Calculated properties

| Compound | Space group | Case | Functional | Remark | Result | measured |
|---|---|---|---|---|---|---|
| CoPtGe | F-43m, cubic | keeping the RhPtGe lattice | r2SCAN+SOC | - | density of states within about 0.2 eV of the Fermi level 0.789 states/eV per atom; largest spin moment on one atom 1.283 μB; largest orbital moment on one atom, in size 0.057 μB | - |
| Pb2ZnSn3Se6 | C2/m, monoclinic | - | PBEsol | - | volume 26.1 Å³/atom | - |
| ZrSn2S5Se | Cm, monoclinic | - | SCAN+rVV10 | doubtful | hole mass (harmonic mean over directions) 0.412 m_e | - |
| HfTiN2 | I4_1/amd, tetragonal | - | PBEsol | - | elastic constant C33 598.8 GPa; elastic constant C44 142.2 GPa; Poisson's ratio (Hill average) 0.239; longitudinal speed of sound in a polycrystal 7.194 km/s; transverse speed of sound in a polycrystal 4.215 km/s; elastic Debye temperature 636.3 K | - |
| CsRbOsO2F4 | Cm, monoclinic | (001)-plane biaxial strain: +3%, cell clamped out of plane | optB88-vdW | - | calculated band gap 1.31 eV | - |
| Cs3RbK2Au3Cl3 | Cm, monoclinic | - | r²SCAN | - | volume 40.2 Å³/atom | - |
| CuBiW2O8 | P1 | +0.5% biaxial strain in the (001) plane | HSE06 | - | calculated band gap 2.32 eV | unstrained CuBiW2O8 (P1): band gap 1.97 eV (powder, band-edge photoluminescence) |
| CaMnSi2O6 | R-3, rhombohedral | -3% [11-20] uniaxial strain | r²SCAN | - | largest spin moment on one atom 4.407 μB; energy relative to the unstrained cell 4.122 meV/atom; uniaxial stress, positive in tension -3.412 GPa | - |
| Ga4AlN5 | I-4m2, tetragonal | pressure: 4 GPa | PBEsol | without LO-TO splitting | highest zone-center phonon 778 cm-1 | - |
| CaSb2S3O | Cm, monoclinic | keeping the CaIn2S3O lattice | r2SCAN+D3(BJ)-ATM | doubtful | mean electronic relative permittivity 8.652; long-wavelength refractive index (mean over directions) 2.941 | - |
| Y2Ni2GeSi | P-6m2, hexagonal | - | LDA | - | density of states within about 0.2 eV of the Fermi level 0.941 states/eV per atom; shear modulus (Hill average) 43.83 GPa; Young's modulus (Hill average) 116.3 GPa; elastic constant C11 216.5 GPa; elastic constant C12 109.5 GPa; elastic constant C13 102.0 GPa | - |
| RbLiCdS2 | P3m1 | - | LDA | - | volume 22.8 Å³/atom | - |
| Rb2CdF4 | I4/mmm, tetragonal | (001)-plane biaxial strain: +1.6%, cell clamped out of plane | HSEsol | - | calculated band gap 5.81 eV | - |
| Al2BP3 | P3m1 | -1.5% biaxial strain in the (0001) plane | PBEsol | - | energy relative to the unstrained cell 4.948 meV/atom; mean in-plane stress, positive in tension -3.084 GPa | - |
| LiAgB2S4 | I-4, tetragonal | - | PET-OMat-S+D3(BJ) (machine-learned potential) | - | shear modulus (Hill average) 31.28 GPa; Young's modulus (Hill average) 83.94 GPa; highest zone-centre vibration of the computed cell 675.3 cm⁻¹; energy of mixing from LiBS2 and AgBS2 in the I-42d structure 1.183 meV/atom; Poisson's ratio (Hill average) 0.342; longitudinal speed of sound in a polycrystal 5.971 km/s | - |
| Mg2CdIr9 | Imm2 | - | MACE-MPA-0 (machine-learned potential) | - | shear modulus (Hill average) 94.00 GPa; Young's modulus (Hill average) 249.2 GPa; highest zone-centre vibration of the computed cell 325.7 cm⁻¹; energy of mixing from MgIr3 and CdIr3 in the Imm2 structure -1.629 meV/atom; Poisson's ratio (Hill average) 0.326; longitudinal speed of sound in a polycrystal 4.555 km/s | - |
| Co2N | Pnnm, orthorhombic | (001)-plane biaxial strain: +2.4%, cell clamped out of plane | PET-OMAD-S (machine-learned potential) | without LO-TO splitting | highest zone-center phonon 583 cm-1 | - |
| PbGe5 | P3m1, trigonal | - | revTPSS | doubtful: it includes the strain energy of another functional's geometry | formation energy 0.17 eV/atom | - |
| Hg2Zn4S5Se | R3m, rhombohedral | - | LDA | - | volume 21.1 Å³/atom | - |
| TiPd2Cd | P4/mmm, tetragonal | - | PBEsol | - | resistivity times mean free path, ρλ (in the basal plane) 10.17 10⁻¹⁶ Ω m²; resistivity times mean free path, ρλ (along c) 9.438 10⁻¹⁶ Ω m² | - |
| Ca3MgF8 | Immm, orthorhombic | - | PBEsol | without LO-TO splitting | highest zone-center phonon 461 cm-1 | - |
| Mg2SbH | P4/nmm, tetragonal | - | WC | - | formation energy -0.26 eV/atom | - |
| FeS | P63/mmc | - | HSEsol | without LO-TO splitting | highest zone-center phonon 392 cm-1 | - |
| ReRh2Al3 | P4/mmm | - | r²SCAN | - | density of states within about 0.4 eV of the Fermi level 0.513 states/eV per atom; highest zone-centre vibration of the computed cell 405.6 cm⁻¹ | - |